First-principles data

When ScZnAlO4 (space group R3m) ((0001) biaxial strain, ε = -2%) is calculated with PBEsol, the atomic volume is 11 Å³ per atom. We ran PBEsol on Ti2SiGe (space group Pmmm) and found that its atomic volume is 15 Å³ per atom. In the lab, LaOF (P4/nmm) shows a volume of 16.32 Å³/atom (diffraction). We ran PBE on tetragonal LaOF and found that its atomic volume is 16 Å³ per atom. When GaBAl4N6 (space group Cm) is calculated with LDA, the atomic volume is 10 Å³ per atom. Experiment gives PdSi (Pnma) a volume of 14.65 Å³/atom (diffraction). We ran WC on MnP-type PdSi and found that its atomic volume is 15 Å³ per atom. We ran PET-OMAD-S (machine-learned potential) on Hf5TiN6 (space group P4/mmm) (+1% uniaxial strain along [100]) and found that its atomic volume is 11 Å³ per atom. We ran PET-OMat-S (machine-learned potential) on WTiO4 (space group Cmmm) (+1.2% uniaxial deformation along [001]) (remark: doubtful: it relaxed to a cell whose proportions differ from the given one's by over 8%) and found that its atomic volume is 12 Å³ per atom. We ran LDA on NiCu4 (space group C2/m) ((100) biaxial strain, ε = +0.5%) and found that its atomic volume is 11 Å³ per atom. When Zn3Ge3P4Cl4 (space group Imm2) is calculated with PBE, the atomic volume is 23 Å³ per atom. When CsLiNb2O6 (space group R32) is calculated with PBEsol, the atomic volume is 13 Å³ per atom. We ran PBEsol on TiNiAl2 (space group Pmc21) and found that its atomic volume is 14 Å³ per atom. We ran MS2 on HfTi5N6 (space group P2/m) and found that its atomic volume is 10 Å³ per atom.